When Ti2Rh5Cu2Al5 (P4mm) is calculated with PBEsol, the magnetic moment is 0.01 μB/atom.

When Mn2AlP2 (Cmmm, No. 65) is calculated with PBE (remark: doubtful), the magnetic moment is 0.87 μB/atom.

When VOF (R-3m, No. 166) is calculated with PBEsol, the magnetic moment is 0.67 μB/atom.

We ran r2SCAN on K14Ni2O9 (P1) and found that its magnetic moment is 0.16 μB/atom.

When SrPbRu2O6 (I-42m) is calculated with r2SCAN+rVV10, the magnetic moment is 0.40 μB/atom.

We ran PBEsol on NaCrSe2 (R-3m, No. 166) (+4.5% shear strain between [0001] and [1-100]) and found that its magnetic moment is 0.75 μB/atom. In experiments on unstrained NaCrSe2 (R-3m), the saturation moment per atom is 0.75 μB (single crystal, in a saturating field, 2 K, SQUID magnetometry).

We ran PBEsol on MoCr2Pb6 (C222, No. 21) (remark: not the ground state; doubtful) and found that its magnetic moment is 0.72 μB/atom.

When Mn2IrCoGe2 (P-6m2, No. 187) is calculated with LDA, the magnetic moment is 0.91 μB/atom.

We ran PBEsol on Mg2LaCo9 (R-3m) (remark: doubtful) and found that its magnetic moment is 1.03 μB/atom.

We ran RPBE on D03 Fe3Ga (on the lattice of Fe3Al) and found that its magnetic moment is 1.63 μB/atom.

We ran PBE on an atomically thin sheet of Cr2IBr5 (+2% biaxial strain in its plane) and found that its magnetic moment is 0.75 μB/atom.

When BiFeS3 (R3m, No. 160) (at 4 GPa) is calculated with PBEsol (remark: doubtful), the magnetic moment is 0.34 μB/atom.

We ran PBEsol on Co3Pd (P-3m1, No. 164) and found that its magnetic moment is 1.33 μB/atom.

When HfVTi2O8 (Cmm2, No. 35) (+0.5% biaxial strain in the (100) plane) is calculated with optB86b-vdW, the magnetic moment is 0.08 μB/atom.

When La2MnCoSi2 (P-4m2, No. 115) (+2% biaxial strain in the (001) plane) is calculated with PW91, the magnetic moment is 0.12 μB/atom.

We ran r2SCAN on Ru5Pt3Ag2 (Cmmm) and found that its magnetic moment is 0.69 μB/atom.

We ran r2SCAN+rVV10 on orthorhombic FeSe (Cmme) (+1.5% biaxial strain in the (001) plane) and found that its magnetic moment is 0.00 μB/atom.

We ran PBEsol on CsTiBr3 (P63/mmc, No. 194) (remark: doubtful: the k-mesh, or the interpolation on it, may be too coarse) and found that its magnetic moment is 0.28 μB/atom.

We ran PBE on ZnMn2Se4 (Fd-3m) (+1.5% uniaxial strain along [001], other dimensions held) and found that its magnetic moment is 1.11 μB/atom.

We ran PBE0@PBE on HfMoO4 (P4/mmm, No. 123) (remark: not the ground state) and found that its magnetic moment is 0.33 μB/atom.

When Li3Fe3SbO8 (C2/m) is calculated with PBE+U, the magnetic moment is 0.27 μB/atom.

When MnSO3F (P21/c, No. 14) is calculated with PBE+U, the magnetic moment is 0.67 μB/atom.

We ran WC on ZrTiN2 (P-6m2, No. 187) and found that its magnetic moment is 0.13 μB/atom.

We ran r2SCAN on K2Pb2Cr2O7 (P-3, No. 147) and found that its magnetic moment is 0.00 μB/atom.

We ran LDA (VWN) on HfV (P-6m2) (at 5 GPa) and found that its magnetic moment is 0.46 μB/atom.

When HfCoNiSi2 (I-4m2, No. 119) (+1.5% biaxial strain in the (100) plane, other dimensions held) is calculated with LDA, the magnetic moment is 0.00 μB/atom.

We ran PBEsol on Pb2MnO4 (Fmmm, No. 69) and found that its magnetic moment is 0.00 μB/atom.

When PbBiFeTiO6 (Imm2) (-1.5% biaxial strain in the (100) plane, other dimensions held) is calculated with LDA, the magnetic moment is 0.50 μB/atom.

When Cu3GeO4 (Cm, No. 8) (on the lattice of Sn3GeO4) is calculated with rVV10, the magnetic moment is 0.03 μB/atom.

When paraelectric hexagonal YMnO3 (P63/mmc) is calculated with PBE, the magnetic moment is 0.80 μB/atom. Experimentally, YMnO3 (hexagonal, P63cm) has a saturation moment per atom of 0.04 μB (in a saturating field, average per Mn over oxygen-deficient strained film on Al2O3 with coexisting ferromagnetic and antiferromagnetic regions, SQUID magnetometry).

We ran PBE on Cr11MnAsP6 (Pm, No. 6) and found that its magnetic moment is 0.57 μB/atom.

We ran r2SCAN on Fe3Pt3PdNi5 (Pm, No. 6) (+1% uniaxial strain along [100]) and found that its magnetic moment is 1.28 μB/atom.